Simulation summary

1. Pt$_5$Au (space group P4/mmm, No. 123), at p = 10 GPa: EAM (force field) volume per atom 15.4 Å^3/atom
2. NaMg$_4$PAs$_2$ (space group P4/mmm, No. 123): r²SCAN (remark: doubtful) harmonic mean of the directional hole effective masses 0.527 mₑ
3. Ta2W2MoN5 (space group P3m1): PBEsol lowest optical phonon frequency at Γ (imaginary shown as negative) 67.87 1/cm, ab-plane electron-phonon resistivity at 300 K 42.15 μΩ-cm, ρ$_c$ (phonon-limited, 300 K) 52.32 μΩ-cm, dimensionless electron–phonon coupling λ$_{el}$-ph 1.169, electronic mean free path at T = 300 K 2.683 nm
4. CoPt$_2$Pd (space group P$\bar{1}$, No. 2): EAM (force field) ω$_{max}$(Γ) of the simulation cell 238.5 1/cm
5. Ga$_2$BNP$_2$ (space group Cm, No. 8): rev-vdW-DF2 electron effective mass m* 0.35 mₑ
6. Mg8SeSTe6 (space group Pm, #6), uniaxial strain ∥ [010]: -1%: HSE06 (remark: without LO-TO splitting) highest Γ-point phonon frequency 314 1/cm
7. V$_4$Cr (space group I4/m, No. 87): r²SCAN lowest optical phonon frequency at Γ (imaginary shown as negative) 198.9 1/cm
8. CuMo$_5$ (space group Cmmm, No. 65), at the lattice parameters of TiMo$_5$: r²SCAN+SOC calculated band gap 0.00 eV
9. Cd$_4$HgSSe$_4$ (space group R3m, No. 160), +0.8% (0001) biaxial strain: PET-MAD-S 1.6 (machine-learned potential) (remark: without LO-TO splitting) highest Γ-point phonon frequency 268 1/cm
10. Sr$_2$H$_4$SeS$_3$ (space group Cm, No. 8), -3% [001] uniaxial strain, lateral dimensions fixed: GW (G0W0@r²SCAN) calculated direct band gap 5.693 eV
11. CdTe (space group R3m, No. 160): LDA volume per atom 33.6 Å^3/atom; vs observed: CdTe (F-43m): volume = 34.01 Å³/atom (diffraction)
12. Zn$_2$BiSbO$_6$ (space group R$\bar{3}$, No. 148): r²SCAN calculated band gap 2.72 eV
13. Sc2VC2 (space group C2/c): N12 volume per atom 13.0 Å^3/atom
14. Mg$_2$HgO$_3$ (space group P$\bar{6}$m2, No. 187): PBEsol C11 140.8 GPa, C12 141.4 GPa, C13 88.14 GPa, C33 142.9 GPa, C44 40.82 GPa
15. SiGe$_7$ (space group P$\bar{4}$m2, No. 115): PET-MAD-S 1.6 (machine-learned potential) (remark: without LO-TO splitting) highest Γ-point phonon frequency 383 1/cm
16. GaAl6BN8 (space group F-43m): PBEsol Hill-averaged Poisson ratio 0.255, empirical Vickers hardness estimate 18.69 GPa, v$_L$ (polycrystal) 10.11 km s⁻¹, speed of sound (shear waves, polycrystal) 5.801 km s⁻¹, Debye temperature (elastic) 890.4 K